Calculated properties

Mg$_{7}$PTe$_{8}$ (space group Fmm2, no. 42), closely spaced dopants by DD-r²SCANH → theoretical widest gap near the Fermi level 1.646 eV, theoretical gap between filled and empty levels 1.646 eV
wurtzite-stannite Cu2ZnGeS4 (space group Pmn21), substitutional iodine impurity at the sulfur site (I_S) (site 1 of 3), sublattice concentration 1/16 by HSE → theoretical widest gap near the Fermi level 0.724 eV, theoretical gap between filled and empty levels 0.520 eV, net spin moment of the cell 1 μB, largest spin moment on one atom 0.187 μB; vs experiment: undoped Cu2ZnGeS4 (Pmn21): band gap 2.07 eV (10 K, polarized absorption)
β-Al2TiO5 (space group Cmcm), Ni substituting for Al, 8.33% Ni by GGA-PBEsol (remark: doubtful) → theoretical widest gap near the Fermi level 0.860 eV
ZrNbO$_{4}$F (space group P222$_{1}$, no. 17) by GGA-PBEsol → theoretical widest gap near the Fermi level 3.106 eV, theoretical gap between filled and empty levels 3.106 eV
ZrPt$_{2}$S$_{3}$Se$_{3}$ (space group P3m1, no. 156), Cl$_\text{Se}$ (site 2 of 3), on 1 of 12 sublattice sites by LDA → theoretical widest gap near the Fermi level 0.243 eV, theoretical gap between filled and empty levels 0.000 eV
ThNAt (space group P4/nmm, no. 129) by DSH → theoretical widest gap near the Fermi level 4.208 eV, theoretical gap between filled and empty levels 4.208 eV
Al2B2P3Sb (space group R3m), neutral Sb-on-P antisite (site 3 of 3), 32-atom cell by PBEsol+D3(BJ) → theoretical widest gap near the Fermi level 0.437 eV, theoretical gap between filled and empty levels 0.437 eV
Ba$_{2}$MnS$_{3}$ (space group Pnma, no. 62) by HSE (remark: not the ground state) → theoretical widest gap near the Fermi level 2.587 eV, theoretical gap between filled and empty levels 2.587 eV, largest spin moment on one atom 4.419 μB; vs experiment: ordered moment 3.38 μB (orthorhombic Pnma, single crystal, for Mn, 4 K, single-crystal neutron diffraction)
wurtzite GaP (space group P63mc), Co substituting for Ga, 1 in 18 by RS-DDH (remark: doubtful) → theoretical widest gap near the Fermi level 0.723 eV; vs experiment: GaP (wurtzite, P63mc): band gap 2.13 eV (nanostructure, 4 K)
4H-ZnS by DD-r²SCANH → theoretical widest gap near the Fermi level 4.009 eV, theoretical gap between filled and empty levels 4.009 eV; vs experiment: band gap 3.85 eV (4H)
Ga$_{2}$O$_{3}$ (space group R3m, no. 160), neutral Vac$_\text{O}$ (site 2 of 3), 35-atom supercell by HSE → theoretical widest gap near the Fermi level 3.419 eV, theoretical gap between filled and empty levels 3.419 eV; vs experiment: undoped Ga2O3 (monoclinic, C2/m): band gap 4.9 eV
wurtzite-stannite Cu$_{2}$CdSiSe$_{4}$, Bi$_\text{Cd}$, on 1 of 4 sublattice sites by HSEsol → theoretical widest gap near the Fermi level 0.825 eV, theoretical gap between filled and empty levels 0.825 eV, net spin moment of the cell 1 μB, largest spin moment on one atom 0.329 μB
Ga$_{7}$Te$_{10}$ (space group R32, no. 155), I$_\text{Te}$ (site 1 of 5), on 1 of 20 sublattice sites by GGA-PBEsol → theoretical widest gap near the Fermi level 0.842 eV, theoretical gap between filled and empty levels 0.000 eV
RaIn$_{2}$P$_{2}$ (space group P6$_{3}$/mmc, no. 194), neutral In$_\text{i}$, 30-atom supercell by LAK → theoretical widest gap near the Fermi level 0.516 eV, theoretical gap between filled and empty levels 0.000 eV
Sc$_{3}$In$_{2}$Al$_{3}$N$_{8}$ (space group P3m1, no. 156), Lu$_\text{Sc}$ (site 2 of 3), dopant: Lu, 16.7% by r²SCANh+SOC → theoretical widest gap near the Fermi level 2.221 eV, theoretical gap between filled and empty levels 2.221 eV
Sr$_{2}$HgP$_{2}$ (space group Cmc2$_{1}$, no. 36) by HSE → theoretical widest gap near the Fermi level 1.040 eV, theoretical gap between filled and empty levels 1.040 eV